| Compound | Symmetry | Case | measured | Method | Remark | Result |
|---|---|---|---|---|---|---|
| VMo2B2 | P4/mbm | - | - | GGA-PBEsol | - | mean density of states in a window of roughly ±0.2 eV centred on E_F 0.515 states/eV per atom; G_H 205.8 GPa; Young's modulus (Voigt–Reuss–Hill average) 505.8 GPa; single-crystal elastic constant C11 589.4 GPa; single-crystal elastic constant C12 155.5 GPa; single-crystal elastic constant C13 186.0 GPa |
| KBiS2 | P-3m1 | - | KBiS2 (R-3m): volume 27.18 Å³/atom (293 K, diffraction) | GGA-PBEsol | - | volume per atom 26.8 Å^3/atom |
| ScGe | P2_1/m | - | - | PET-OMat-S (machine-learned potential) | - | volume per atom 19.4 Å^3/atom |
| ordered Si0.5Ge0.5 | Amm2 | neutral Ge self-interstitial, under +1.5% of biaxial strain in the (10-10) plane, 32-atom cell, Ge-rich | - | optB86b-vdW | doubtful: it includes the strain energy of another functional's geometry | E_f 2.83 eV |